crystal  symmetry  theory  remark  result  experiment
Hf2Ta6N9  Amm2  r2SCAN  -  compression modulus 259 GPa  -
Ba2SbBr (10-17) surface  R-3m  r2SCAN  -  γ_surf 0.32 J m⁻²  -
SnInS2Cl  Pnma  r2SCAN+rVV10  -  shear elastic modulus 14 GPa; Young's modulus (Y) 36 GPa  -
BeHPO4·H2O  P1  r2SCAN+rVV10  -  V/N 9.1 Å³ per atom  -
Cs2GaTaSe4S  C2/m  r2SCAN+rVV10  -  ρ 4.52 g cm⁻³; energy above the lowest-energy combination of other phases 124 meV atom⁻¹; atomisation energy per atom 4.07 eV/atom  -
ZrScN2  I4_1/amd  r2SCAN  -  total magnetic moment per atom 0.00 Bohr magnetons per atom  -
Nb5C4  I4/m  r2SCAN  -  formation energy -0.67 eV/atom  -
Sn3CeO8  P2/c  r2SCAN  -  total magnetic moment per atom 0.00 Bohr magnetons per atom  -
ZrCa11C24  P-1  r2SCAN  -  compression modulus 61 GPa  -
TaIn3Se4  I-43m  r2SCAN+rVV10  -  ρ 5.91 g cm⁻³; energy above the lowest-energy combination of other phases 161 meV atom⁻¹; atomisation energy per atom 3.90 eV/atom  -
WNiB  Pnma  PBEsol  -  formation energy -0.42 eV/atom  -
Ti4As3  I-43d  r2SCAN  -  formation energy -0.99 eV/atom  -
PaLi2Cl6  P-31c  r2SCAN+rVV10  the magnetic order is undecided  total magnetic moment per atom 0.11 Bohr magnetons per atom  -
ordered Ba0.5Ca0.5O  R-3m  r2SCAN  -  ρ 5.03 g cm⁻³; energy above the lowest-energy combination of other phases 100 meV atom⁻¹; atomisation energy per atom 5.34 eV/atom  -
Cu13Se2S5  P2_1  r2SCAN  -  ρ 6.00 g cm⁻³; energy above the lowest-energy combination of other phases 24 meV atom⁻¹; atomisation energy per atom 3.71 eV/atom; total density of states (TDOS) at EF 0.26 per eV per atom  -
rock-salt MnO  Fm-3m  r2SCAN  -  V/N 10.8 Å³ per atom  volume 10.97 Å³/atom (diffraction)